Calculated properties

SCAN run on calcium nickel oxide (CaNi2O4) (space group #88), under biaxial strain of +3.6% in the (001) plane finished: largest atomic spin magnetic moment = 0.703 μ_B, ⟨σ_∥⟩ (tension positive) = 6.612 GPa
DFT (LDA) run on Ni-Au-Zn compound Ni5AuZn6 (space group #47), under biaxial strain of +3% in the (100) plane finished: volume = 11.7 A^3/atom
LDA (VWN) run on B2NP (space group R3m) (remark: doubtful: the gap is so narrow that the bands may be inverted) finished: electron effective mass m* = 0.40 m₀
PBE+rVV10L run on Mo4SSe5Te2 (space group #6) (remark: doubtful) finished: electron effective mass m* = 0.54 m₀
DFT (LDA) run on Mn-Ru-Al compound MnRu2Al (space group #139), under biaxial strain of -3% in the (001) plane finished: magnetic moment per atom = 0.00 μ_B/atom
DFT-PBEsol run on titanium molybdenum nitride (TiMoN2) (space group #156), under biaxial strain of -3% in the (10-10) plane finished: lattice parameter c = 15.99 Å, theoretical density = 7.710 g/cm³, mean nearest-neighbor separation = 2.095 Å, minimum first-shell distance around Mo = 2.133 Å, longest Mo–X distance (X = first-shell neighbor) = 2.152 Å, out-of-plane strain ε_⊥ for the (10-10) orientation = 2.310 %
rVV10 run on tungsten oxide (WO2) (space group #194) finished: volume = 11.7 A^3/atom; vs measured: WO2 (P21/c): volume 11.09 Å³/atom (diffraction)
DFT-PBEsol run on copper gallium telluride (CuGaTe2) (space group #160) finished: near-Fermi-level density of states (DOS, window half-width ≈ 0.2 eV) = 0.183 states/eV per atom, average v_F = 4.300 10⁵ m/s
Tersoff (force field) run on GeSi5 (space group Pmma) (remark: without LO-TO splitting) finished: maximum zone-center phonon frequency (no LO-TO splitting) = 531 cm-1
DFT-PBEsol run on cobalt zinc oxide (CoZn5O6) (space group #156) finished: unit cell dimension a = 3.223 Å, lattice parameter c = 15.70 Å, theoretical density = 5.668 g/cm³, mean nearest-neighbor separation = 1.965 Å, minimum first-shell distance around Co = 1.947 Å, longest Co–X distance (X = first-shell neighbor) = 1.958 Å
DFT (LDA) run on TaVC2 (space group P63mc) finished: calculated E_g = 0.00 eV
PBE+D3(BJ) run on In3Se2S (space group Cm) finished: volume = 28.3 A^3/atom
DFT (LDA) run on Ti-V compound TiV (space group #141), with the lattice vectors of TiNb finished: near-Fermi-level density of states (DOS, window half-width ≈ 0.2 eV) = 2.356 states/eV per atom, largest atomic spin magnetic moment = 0.000 μ_B
DFT-PBEsol run on Ni-Fe compound Ni3Fe (space group #166), under biaxial strain of -0.5% in the (11-20) plane finished: near-Fermi-level density of states (DOS, window half-width ≈ 0.2 eV) = 1.208 states/eV per atom, average v_F = 2.685 10⁵ m/s, spin polarisation in the vicinity of the Fermi level = -64.27 %, largest atomic spin magnetic moment = 2.421 μ_B, strain-induced change in total energy = 0.762 meV/atom, ⟨σ_∥⟩ (tension positive) = -2.145 GPa; vs measured: unstrained Ni3Fe (Cu3Au type, Pm-3m): ordered moment 2.99 μB (for Fe, ordered state)
MS2 run on VMnAs (space group P4/nmm), +2.25% biaxial strain in the (100) plane finished: calculated E_g = 0.00 eV
DFT-PBE run on Al3P2Sb (space group #156), with the lattice vectors of Ga3P2Sb finished: lowest Γ-point phonon frequency excluding acoustic modes (imaginary reported as negative) = 62.70 cm-1
PET-OMat-S (machine-learned potential) run on niobium tantalum silicide (NbTa3Si4) (space group #25) (remark: without LO-TO splitting) finished: maximum zone-center phonon frequency (no LO-TO splitting) = 392 cm-1
MACE-MPA-0 (machine-learned potential) run on SnSi4C5 (space group #156) (remark: without LO-TO splitting) finished: maximum zone-center phonon frequency (no LO-TO splitting) = 829 cm-1
DFT-PBE run on BaPbHf2O6 (space group P4/mmm) (remark: doubtful) finished: electron effective mass m* = 0.82 m₀
PET-OMat-S (machine-learned potential) run on potassium rubidium tin iodide (KRbSn2I6) (space group #123) finished: volume = 49.3 A^3/atom
GLLB-SC run on 14H-SiC (space group P3m1) finished: calculated E_g^dir = 4.168 eV; vs measured: SiC (3C, F-43m): smallest direct gap 5.8 eV (X5v-X1c critical point transition, assigned with band calculation, reflectivity)
LDA (VWN) run on cadmium selenide (CdSe) (space group #225), uniaxial [111] strain of +2.4% (remark: doubtful) finished: near-Fermi-level density of states (DOS, window half-width ≈ 0.2 eV) = 0.243 states/eV per atom
GW (G0W0 from PBE) run on MgGeN2 (space group #156) finished: calculated E_g^dir = 1.003 eV; vs measured: MgGeN2 (Pna21): band gap 4.28 eV (film, optical transmittance)
DFT-PBE run on zinc-blende ZnS (space group F-43m), -2.4% biaxial strain in the (001) plane finished: electron effective mass m* = 0.17 m₀; vs measured: unstrained ZnS (zincblende, F-43m): electron mass 0.34 m_e (average mass at zone centre)
rigid-ion Morse (force field) run on Sn3GeO8 (space group Cmmm) finished: energy relative to the ordered Immm structure = -8.212 meV/atom
DFT (LDA) run on Sn3SiGe2 (space group #44), under biaxial strain of -2% in the (001) plane finished: volume = 26.1 A^3/atom
DFT-PBEsol run on yttrium scandium nitride (YSc5N6) (space group #164), under biaxial strain of +2.4% in the (0001) plane finished: unit cell dimension a = 3.286 Å, lattice parameter c = 15.55 Å, theoretical density = 4.541 g/cm³, mean nearest-neighbor separation = 2.290 Å, minimum first-shell distance around N = 2.281 Å, longest N–X distance (X = first-shell neighbor) = 2.375 Å
PET-MAD-S 1.6 (machine-learned potential) run on GaInPAs (space group #160), (0001)-plane biaxial strain: +2.4%, cell clamped out of plane finished: lowest Γ-point phonon frequency excluding acoustic modes (imaginary reported as negative) = 62.85 cm-1
DFT-PBEsol run on WCrB8 (space group C2/m) finished: unit cell dimension a = 7.440 Å, unit-cell parameter b = 2.904 Å, lattice parameter c = 7.406 Å, theoretical density = 6.766 g/cm³, mean nearest-neighbor separation = 1.831 Å, ∠(a, c) of the conventional cell = 98.55 °
DFT-PBEsol run on GeBiSbSe4, sheet (remark: doubtful) finished: WF = 5.60 eV
DFT-PBEsol run on ZrHf2GeO8 (space group #38) (remark: doubtful) finished: reciprocal of the direction-averaged inverse hole effective mass = 1.663 m₀
DFT-PBEsol run on cerium silver copper germanide (CeAgCuGe2) (space group #119), under biaxial strain of -1% in the (001) plane finished: magnetic moment per atom = 0.15 μ_B/atom